First-principles data

Mg3Cu4 (I4/mmm); r2SCAN meta-GGA; imaginary part of the interband dielectric function at 0.5 eV: 70; imaginary part of the interband dielectric function at 0.75 eV: 34; imaginary part of the interband dielectric function at 1 eV: 16; imaginary part of the interband dielectric function at 1.25 eV: 7.5; imaginary part of the interband dielectric function at 1.5 eV: 5.4; imaginary part of the interband dielectric function at 2 eV: 16
Ba3Mg2In (Cmmm); r2SCAN meta-GGA; plasma energy ħω_p: 3.18 eV; RMS Fermi velocity: 4.59 ×10⁵ m/s; ρ0λ product: 23.6 ×10⁻¹⁶ Ω m²; lowest free-carrier plasma energy: 2.91 eV; largest principal value of ωp: 3.56 eV; electrical resistivity times electron mean free path (ρ·λ) for transport along the best axis: 19.6 ×10⁻¹⁶ Ω m²
C38H18O12S2 (P-1); r2SCAN+rVV10; mean net atomic charge of C from Bader analysis: 0.17 e; mean net atomic charge of H from Bader analysis: 0.12 e; mean net atomic charge of O from Bader analysis: -1.28 e; mean net atomic charge of S from Bader analysis: 3.27 e
BaRu2P2 (I4/mmm); r2SCAN meta-GGA; average interband ε₂ between 800 and 2500 nm: 12
KBaInBr6 (P-31c); r2SCAN+rVV10; energy above the ground-state hull: 65 meV per atom; cohesive energy per atom: 3.31 eV/atom; mass density: 3.85 g cm⁻³
MgPt3 (I4/mmm); r2SCAN meta-GGA; density of states at the Fermi level with spin-orbit coupling: 0.75 per eV per atom; SOC-corrected cohesive energy: 4.86 eV/atom
NaCa2OsO6 (P21/c); r2SCAN meta-GGA; Fermi-level DOS projected onto Ca 3d orbitals (per eV per Ca atom): 0.026; Fermi-level DOS projected onto Os 5d orbitals (per eV per Os atom): 0.70; Fermi-level DOS projected onto O 2p orbitals (per eV per O atom): 0.12
YMg2 (Pnma); r2SCAN meta-GGA; E_form: -0.1 eV/atom; vs expt.: YMg2 (P63/mmc): formation enthalpy = -42.61 kJ/mol (calorimetry)
Pd5Cu2Au (Immm); r2SCAN meta-GGA; imaginary part of the interband dielectric function at 3 eV: 10; imaginary part of the interband dielectric function at 5 eV: 5.1
CsCl-type MgRh; r2SCAN meta-GGA; ε1 at 633 nm: -4.9; ε″(633 nm): 10
Ti4HgCdN2 (P-6m2); r2SCAN meta-GGA; imaginary part of the interband dielectric function at 0.5 eV: 20; imaginary part of the interband dielectric function at 0.75 eV: 21; imaginary part of the interband dielectric function at 1 eV: 33; imaginary part of the interband dielectric function at 1.25 eV: 27; imaginary part of the interband dielectric function at 1.5 eV: 22; imaginary part of the interband dielectric function at 2 eV: 20
CuSbOSe (Aem2); r2SCAN meta-GGA; volume: 18 Å^3/atom